Simulation summary

Compound	Symmetry	Case	Method	Result	experiment
CsInSn2S6	P-31m, trigonal	-	DFT-HSE06	theoretical band-gap energy 2.58 eV	CsInSn2S6 (trigonal): band gap 2.47 eV
KCuMoS4	I-4	-	DFT-r2SCAN	electronic part of the relative permittivity at the r²SCAN level 5.43	-
KLi2Rh	Fm-3m, cubic	-	r2SCANh	volume 19.0 Å^3/atom	-
CaCuP	P63/mmc, hexagonal	-	DFT-HSE06	volume 18.6 Å^3/atom	-
RbCrTi3O8	Cm	-	r2SCAN+rVV10	volumetric mass density 4.50 g cm⁻³; energy relative to competing phases 1 meV per atom; energy of cohesion 6.33 eV per atom	-
LaHfTa2N5	Cmcm	-	DFT-PBE	bulk modulus B_0 224 GPa	-
SrNiO2	Cmcm, orthorhombic	-	r2SCAN+U	volume 13.8 Å^3/atom	volume 14.34 Å³/atom (diffraction)
LiU2O6	R3, rhombohedral	-	r2SCAN+U	ΔE_f -3.14 eV per atom	-
Ba2MnReO6	Fm-3m	-	DFT-r2SCAN	volumetric mass density 7.47 g cm⁻³; energy relative to competing phases -27 meV per atom; energy of cohesion 5.70 eV per atom; DOS(E_F) 0.31 per eV per atom	-
Cs4CuO4	P42/nmc	-	DFT-r2SCAN	ΔE_f -1.07 eV per atom	-
VSb2	Pnnm, orthorhombic	-	DFT-r2SCAN	volume 24.0 Å^3/atom	VSb2 (I4/mcm): volume 20.18 Å³/atom (293 K, diffraction)
IrTe6F3	R-3c, rhombohedral	-	r2SCAN+rVV10	volumetric mass density 6.37 g cm⁻³; energy relative to competing phases 150 meV per atom; energy of cohesion 3.34 eV per atom	-
TiCl3	Immm, orthorhombic	-	r2SCAN+rVV10	ΔE_f -1.93 eV per atom	TiCl3 (BiI3 type, R-3): formation enthalpy -172.5 kcal/mol, or -1.87 eV/atom (298 K)
YbCuP	P-62m, hexagonal	-	DFT-r2SCAN	net spin moment 0.00 μ_B/atom	-
ST12 Si	-	-	LAK	volumetric mass density 2.49 g cm⁻³; energy relative to competing phases 284 meV per atom	Si (phase not stated): density 2.33 g/cm³ (p+ diffused layer)
vacancy-ordered double perovskite Cs2WCl6	Fm-3m	-	DFT-PBE	ΔE_f -1.47 eV per atom	formation enthalpy -1446 kJ/mol, or -1.665 eV/atom (298 K, combustion calorimetry)
ThSeS	Pnma	-	r2SCAN, of the electrons alone, at long wavelengths	RI 3.048; linear birefringence 0.043	-
In4SbAs3	I-42m	-	r2SCAN+rVV10	ΔE_f -0.31 eV per atom	-
Cs2HgNiCl6	Fm-3m	-	r2SCAN+rVV10	energy relative to competing phases 33 meV per atom	-
PbSnO2	Pc, monoclinic	-	r2SCAN+rVV10	volume 19.2 Å^3/atom	-
S3O3F8	P1, triclinic	-	r2SCAN+D4	ΔE_f -1.61 eV per atom	-
orthorhombic Ca2Ge	-	-	DFT-HSE06	theoretical band-gap energy 0.74 eV	-
CaZnO2	R-3m, rhombohedral	-	DFT-r2SCAN	net spin moment 0.00 μ_B/atom	-
La3NF6	Imm2	-	DFT-r2SCAN	volume 15.7 Å^3/atom	-
Na2ZnCl4	I-4, tetragonal	-	r2SCAN+rVV10	volumetric mass density 2.19 g cm⁻³; energy relative to competing phases 91 meV per atom; energy of cohesion 3.07 eV per atom	-
Ir3B2	P63/mmc, hexagonal	non-spin-polarized	DFT-r2SCAN	volume 11.8 Å^3/atom	-
Mg5B6O14	C2/c, monoclinic	-	PBE0	theoretical band-gap energy 7.90 eV	-
LiAlSi	F-43m	-	DFT-HSE06	volume 17.2 Å^3/atom	volume 17.38 Å³/atom (diffraction)
Na2PdTe	P63/mmc, hexagonal	-	DFT-PBE	volume 24.2 Å^3/atom	-
CaGe2Cl4	P-3m1, trigonal	-	DFT-r2SCAN	volumetric mass density 2.64 g cm⁻³; energy relative to competing phases 34 meV per atom; energy of cohesion 3.68 eV per atom	-
GdSeF	P4/nmm, tetragonal	-	DFT-PBE	volumetric mass density 7.58 g cm⁻³; energy relative to competing phases 4 meV per atom; energy of cohesion 5.34 eV per atom	-
Ba2OBr2	Ibam, orthorhombic	-	DFT-HSE06	theoretical band-gap energy 4.42 eV	-